DFT results

Experiment gives unstrained NbN (phase not stated) a resistivity of 78 μΩ cm.
Q: What does r²SCAN give for anti-NiAs-type niobium nitride (+2% (0001) biaxial strain, out-of-plane dimension fixed)?
A: The intrinsic resistivity at 300 K is 20.5 μΩ cm.

In experiments on AlCu (C2/m), the resistivity is 11.4 μΩ cm.
Q: What does r²SCAN give for hexagonal AlCu (P6̄m2)?
A: The intrinsic resistivity at 300 K is 7.1 μΩ cm.

Task: estimate the GGA-PBEsol result for ScTiN2 (P4/mmm) (1 + 1 superlattice) (remark: doubtful).
Answer: intrinsic resistivity at 300 K 16.4 μΩ cm

Q: What does GGA-PBEsol give for C15 CaPd₂ (Fd3̄m)?
A: The intrinsic resistivity at 300 K is 19.0 μΩ cm.

Experimentally, unstrained Au (Fm-3m) has a resistivity of 2.21 μΩ cm (at 293 K).
Q: What does r²SCAN give for face-centered cubic gold (ε_biax = +2% in the (001) plane)?
A: The intrinsic resistivity at 300 K is 2.9 μΩ cm.

Task: estimate the r²SCAN result for hexagonal SrCdSi (P6̄m2).
Answer: intrinsic resistivity at 300 K 73.1 μΩ cm

Experiment gives NiB (Cmcm) a resistivity of 50 μΩ cm (298 K).
Q: What does GGA-PBEsol give for CrB-type nickel monoboride?
A: The intrinsic resistivity at 300 K is 10.2 μΩ cm.

Task: estimate the GGA-PBEsol result for rhombohedral InAlNSb (R3m).
Answer: intrinsic resistivity at 300 K 42.1 μΩ cm

Task: estimate the GGA-PBEsol result for cubic Mo₃Ti (Pm3̄n).
Answer: intrinsic resistivity at 300 K 40.0 μΩ cm

Task: estimate the r²SCAN result for Mo2SbP (P-6m2).
Answer: intrinsic resistivity at 300 K 22.9 μΩ cm

Q: What does GGA-PBEsol give for D022 niobium trialuminide (remark: doubtful)?
A: The intrinsic resistivity at 300 K is 21.2 μΩ cm.

In the lab, TiAl (phase not stated) shows a resistivity of 48.5 μΩ cm (fused sample).
Task: estimate the r²SCAN result for trigonal titanium aluminide (P3̄m1).
Answer: intrinsic resistivity at 300 K 41.2 μΩ cm

Experimentally, unstrained HfC (Fm-3m) has a resistivity of 37 μΩ cm (295 K, handbook value).
Task: estimate the GGA-PBEsol result for B1 hafnium carbide ([001]–[110] shear strain: +4.5%).
Answer: intrinsic resistivity at 300 K 13.1 μΩ cm

Q: What does GGA-PBEsol give for ZrTaC2 (P4/nmm)?
A: The intrinsic resistivity at 300 K is 22.5 μΩ cm.

Experiment gives unstrained AuIn2 (Fm-3m) a resistivity of 6.3 μΩ cm (273 K).
Task: estimate the r²SCAN result for blue gold (AuIn₂) (+2% [110] uniaxial strain).
Answer: intrinsic resistivity at 300 K 8.1 μΩ cm

Measurements on CaSi2 (R-3m) find a resistivity of 33.2 μΩ cm (3-layer polytype, polycrystal, 273 K).
Q: What does r²SCAN give for 3R-CaSi2 (R-3m) (remark: doubtful)?
A: The intrinsic resistivity at 300 K is 42.7 μΩ cm.